Computed values

formula	symmetry	system	theory	remark	result	experiment
PtAu5	Cmmm	-3.6% biaxial strain in the (100) plane	HSE06	-	average volume per atom 16.8 Å3/atom	-
quaternary Heusler MnCoNiSn	F-43m	+0.5% biaxial strain in the (001) plane	HSE06	without LO-TO splitting	maximum zone-center phonon frequency (no LO-TO splitting) 229 1/cm	-
IrTa	P4/mmm, no. 123	-	SevenNet-l3i5 (machine-learned potential)	-	ΔE_f -0.57 eV/atom	-
Hf2ZrSSe5	Cm	-1% biaxial strain in the (001) plane	DD-r2SCANH	-	computed band gap 1.18 eV	-
elpasolite YNaCs2F6	Fm-3m, no. 225	-	HSE06	-	mass per unit volume 4.321 g cm⁻³; average nearest-neighbor distance 2.405 Å; unit cell dimension a 9.109 Å; avg. NN distance at the F site (2 neighbors) 2.277 Å	a = 9.075 Å (powder, diffraction)
Al2GaInN4	I-42m, no. 121	-2.4% biaxial strain in the (001) plane	HSE03	-	computed E_g^dir 2.982 eV	-
Ni2CuMo	I4/mmm, no. 139	-	PET-OMat-S (machine-learned potential)	-	modulus of rigidity (Hill average) 60.99 GPa; isotropic Young's modulus in the Voigt–Reuss–Hill (VRH) scheme 166.4 GPa; second-order elastic constant C11 240.0 GPa; second-order elastic constant C12 170.1 GPa; second-order elastic constant C13 191.6 GPa; second-order elastic constant C33 255.3 GPa	-
AuAgCl4	C2/c, no. 15	-	HSE06+D3(BJ)	-	computed band gap 1.95 eV	-
Ta2GeSi3	P4mm, no. 99	-	PBEsol	-	density of states within about 0.2 eV of the Fermi energy 0.271 states/eV per atom; modulus of rigidity (Hill average) 150.7 GPa; isotropic Young's modulus in the Voigt–Reuss–Hill (VRH) scheme 355.4 GPa; direction-averaged Drude plasma frequency 5.546 eV; intraband plasma frequency ω_p (E ∥ ab) 5.904 eV; Drude plasma frequency for light polarized along c 4.750 eV	-
SrAuZn2Ge	I4mm	-	PET-OMat-S (machine-learned potential)	without LO-TO splitting	maximum zone-center phonon frequency (no LO-TO splitting) 176 1/cm	-
pseudowollastonite-type SrSiO3	-	+3.6% biaxial strain in the (001) plane, other dimensions held	OFR2	-	computed band gap 4.38 eV	-
ScYAs2O8	I-4m2, no. 119	-	PBEsol	-	second-order elastic constant C33 335.5 GPa; second-order elastic constant C44 69.79 GPa; ν_VRH 0.307; longitudinal acoustic velocity (polycrystalline average) 6.988 km/s; transverse acoustic velocity v_T in polycrystalline form 3.686 km/s; Debye temperature from elastic constants 531.7 K	-